Computed values

With DFT-LDA, we obtain for the point defect Oᵢ× in hexagonal silica (SiO₂) (P6₃22, hexagonal) (calculated in a cell of 36 atoms) a calculated maximum gap around the Fermi energy of 4.228 eV and a calculated HOMO-LUMO gap of 0.000 eV. Experimentally, undoped SiO2 (phase not stated) has a band gap of 9.0 eV (indirect).
Calculations on trigonal Mo₂SeTe₃ (P3m1, trigonal) with rev-vdW-DF2 yield a calculated maximum gap around the Fermi energy of 0.561 eV and a calculated HOMO-LUMO gap of 0.561 eV.
With DFT (r2SCAN), we obtain for CuAu-ordered Ga2PAs (P-4m2) a calculated maximum gap around the Fermi energy of 1.551 eV and a calculated HOMO-LUMO gap of 1.551 eV. Experiment gives Ga2PAs (alloy, F-43m) a band gap of 2.0 eV (300 K).
Calculations on orthorhombic cadmium stannate with HSE06@PBE yield a calculated maximum gap around the Fermi energy of 1.811 eV and a calculated HOMO-LUMO gap of 1.811 eV.
Calculations on C substituting for N (site 1 of 4) in α-Si3N4 (P31c) (1 in 16) with revPBE yield a calculated maximum gap around the Fermi energy of 3.511 eV and a calculated HOMO-LUMO gap of 0.956 eV. Experiment gives undoped Si3N4 (P31c) an optical gap of 5.6 eV (powder, diffuse reflectance edge).
With DFT (PBEsol), we obtain for TiSi2O6 (C222) a calculated maximum gap around the Fermi energy of 4.218 eV and a calculated HOMO-LUMO gap of 4.218 eV.
Calculations on the point defect Cd_Al in cubic aluminum nitride (F4̄3m, cubic) (1 out of 27) with hybrid DFT (HSE06) yield a calculated maximum gap around the Fermi energy of 3.575 eV, a calculated HOMO-LUMO gap of 0.000 eV, a total spin moment ms of the cell of 1 Bohr magnetons and a largest local spin magnetic moment μ_spin of 0.147 Bohr magnetons. As measured, undoped AlN (zinc blende, F-43m) has a band gap of 5.34 eV (indirect).
Calculations on a neutral La vacancy in La2O3 (P6/mmm) (30-atom cell) with WC (remark: doubtful: the moment doesn't fit the electron count, so bands are partly filled on this k-mesh) yield a calculated maximum gap around the Fermi energy of 2.543 eV and a calculated HOMO-LUMO gap of 0.000 eV. When undoped La2O3 (P-3m1) is measured, the band gap is 5.5 eV.
With DFT (PBE), we obtain for the point defect V_Sc× (site 1 of 2) in rhombohedral scandium indium nitride Sc₃In₂N₅ (R3̄m, rhombohedral) (calculated in a cell of 30 atoms) (remark: doubtful: the moment doesn't fit the electron count, so bands are partly filled on this k-mesh) a calculated maximum gap around the Fermi energy of 1.774 eV and a calculated HOMO-LUMO gap of 0.000 eV.
With DFT (PBEsol), we obtain for N substituting for O (site 1 of 8) in ZrTi3O8 (Cm) (1 in 24) a calculated maximum gap around the Fermi energy of 1.315 eV and a calculated HOMO-LUMO gap of 0.761 eV.
With HSE06@PBE, we obtain for a neutral Sn vacancy in H4SnN2F2 (C2/m) (36-atom cell) (remark: doubtful) a calculated maximum gap around the Fermi energy of 1.919 eV.
Calculations on Cd substituting for Sc (site 1 of 2) in GaSc3O6 (R-3) (1 in 12) with HSEsol yield a calculated maximum gap around the Fermi energy of 5.245 eV, a calculated HOMO-LUMO gap of 0.000 eV, a total spin moment ms of the cell of 1 Bohr magnetons and a largest local spin magnetic moment μ_spin of 0.115 Bohr magnetons.